First-principles data

crystal	space group	system	theory	result	measured
Rb₂Cu₂TiS₄	P4₂/mcm	using the r²SCAN-relaxed structure	r2SCAN with spin-orbit coupling	theoretical E_gap 1.84 eV	band gap 2.19 eV (optical absorption)
delta-MoN	P63mc	-	vdW-DF-cx	net magnetic moment μ 0.00 Bohr magnetons per atom	-
pyrite-type RhSe₂	-	-	r2SCAN+D3	average volume per atom 18.2 Å^3/atom	volume 17.84 Å³/atom (diffraction)
K2WO4	C2/m	-	r2SCAN+D3	theoretical smallest direct band-gap energy E_g,dir 5.50 eV	-
CsCl-type YAg	-	-	r2SCAN+rVV10	unit-cell edge length a 3.607 Å	a = 3.62 Å (CsCl type, 298 K)
HoB2	P6/mmm	on the r2SCAN structure	RPA	formation enthalpy -0.68 eV/atom	-
MnGeAs2	I-42d	-	AM05	formation enthalpy 0.10 eV/atom	-
skutterudite CeRu₄P₁₂	-	-	PBEsol	formation enthalpy -0.77 eV/atom	-